cubic ScHf6N8 (space group #225) / r2SCAN meta-GGA (remark: without LO-TO splitting) / highest optical phonon frequency at Γ: 632 cm^-1
YbNbO4 (space group C2/c) / r2SCAN meta-GGA (remark: without LO-TO splitting) / highest optical phonon frequency at Γ: 803 cm^-1
monoclinic BaLaGaS4 (space group #11) / r²SCAN+rVV10 (remark: has imaginary modes; without LO-TO splitting) / highest optical phonon frequency at Γ: 385 cm^-1
monoclinic CoAsO4 (space group #12) / r²SCAN+U+rVV10 (remark: without LO-TO splitting) / highest optical phonon frequency at Γ: 693 cm^-1
orthorhombic Rb2ZnH4 (space group #62) / r2SCAN meta-GGA (remark: without LO-TO splitting) / highest optical phonon frequency at Γ: 1559 cm^-1
monoclinic K2MgZr2Se6 (space group #12) / r²SCAN+rVV10 (remark: without LO-TO splitting) / highest optical phonon frequency at Γ: 266 cm^-1
monoclinic Rb2Co(SO4)2·6H2O (space group #14) / r²SCAN+U (remark: without LO-TO splitting) / highest optical phonon frequency at Γ: 3483 cm^-1
cubic K2NaCuF6 (space group #225) / r2SCAN meta-GGA (remark: without LO-TO splitting) / highest optical phonon frequency at Γ: 530 cm^-1
monoclinic MnCrF4 (space group #14) / r²SCAN+U (remark: without LO-TO splitting) / highest optical phonon frequency at Γ: 513 cm^-1
hexagonal V5Ge3 (space group #193) / r2SCAN meta-GGA (remark: without LO-TO splitting) / highest optical phonon frequency at Γ: 348 cm^-1
tetragonal Ba4SnP4 (space group #137) / r²SCAN+rVV10 (remark: without LO-TO splitting) / highest optical phonon frequency at Γ: 316 cm^-1
AgPN2 (space group I-42d) / r2SCAN meta-GGA (remark: without LO-TO splitting) / highest optical phonon frequency at Γ: 1099 cm^-1
YBi2ScO6 (space group R3) / r2SCAN meta-GGA (remark: without LO-TO splitting) / highest optical phonon frequency at Γ: 636 cm^-1
Rb2FeF5 (space group Pnma) / r²SCAN+U (remark: without LO-TO splitting) / highest optical phonon frequency at Γ: 557 cm^-1
hexagonal Ba2InAlO5 (space group #194) / r2SCAN meta-GGA (remark: has imaginary modes; without LO-TO splitting) / highest optical phonon frequency at Γ: 1034 cm^-1
rhombohedral Na3Tl3CaI8 (space group #166) / r²SCAN+rVV10 (remark: without LO-TO splitting) / highest optical phonon frequency at Γ: 176 cm^-1
monoclinic La2CuFeO6 (space group #12) / r²SCAN+U (remark: without LO-TO splitting) / highest optical phonon frequency at Γ: 620 cm^-1
orthorhombic BaZn(CN2)2 (space group #61) / r2SCAN meta-GGA (remark: without LO-TO splitting) / highest optical phonon frequency at Γ: 2120 cm^-1
rhombohedral BiMg2FeO6 (space group #146) / r²SCAN+U (remark: without LO-TO splitting) / highest optical phonon frequency at Γ: 623 cm^-1
tetragonal MgZnSi2As4 (space group #82) / r2SCAN meta-GGA (remark: without LO-TO splitting) / highest optical phonon frequency at Γ: 392 cm^-1
tetragonal MnCrGeO6 (space group #102) / r²SCAN+U (remark: without LO-TO splitting) / highest optical phonon frequency at Γ: 809 cm^-1
orthorhombic VO (space group #59) / r²SCAN+U (remark: without LO-TO splitting) / highest optical phonon frequency at Γ: 472 cm^-1
rhombohedral BaNb2O3(AsO4)2 (space group #166) / r2SCAN meta-GGA (remark: has imaginary modes; without LO-TO splitting) / highest optical phonon frequency at Γ: 1034 cm^-1
orthorhombic La2MgO4 (space group #64) / r2SCAN meta-GGA (remark: without LO-TO splitting) / highest optical phonon frequency at Γ: 674 cm^-1
BaDy2CoO5 (space group Immm) / r²SCAN+U (remark: has imaginary modes; without LO-TO splitting) / highest optical phonon frequency at Γ: 791 cm^-1
hexagonal YRh5 (space group #191) / r2SCAN meta-GGA (remark: has imaginary modes; without LO-TO splitting) / highest optical phonon frequency at Γ: 275 cm^-1
orthorhombic Li2CuO2 (space group #71) / r2SCAN meta-GGA (remark: without LO-TO splitting) / highest optical phonon frequency at Γ: 631 cm^-1
orthorhombic AsPS3 (space group #46) / r²SCAN+rVV10 (remark: without LO-TO splitting) / highest optical phonon frequency at Γ: 675 cm^-1
UO3 (space group Pm-3m) / r2SCAN meta-GGA (remark: has imaginary modes; without LO-TO splitting) / highest optical phonon frequency at Γ: 440 cm^-1
trigonal KAlMo2O8 (space group #164) / r2SCAN meta-GGA (remark: without LO-TO splitting) / highest optical phonon frequency at Γ: 1016 cm^-1; vs expt.: highest zone-centre phonon = 1003 cm⁻¹ (powder, 295 K, Raman spectroscopy)
orthorhombic Ti3TaC4 (space group #65) / r2SCAN meta-GGA (remark: without LO-TO splitting) / highest optical phonon frequency at Γ: 774 cm^-1
tetragonal Sr2HfO4 (space group #142) / r2SCAN meta-GGA (remark: has imaginary modes; without LO-TO splitting) / highest optical phonon frequency at Γ: 831 cm^-1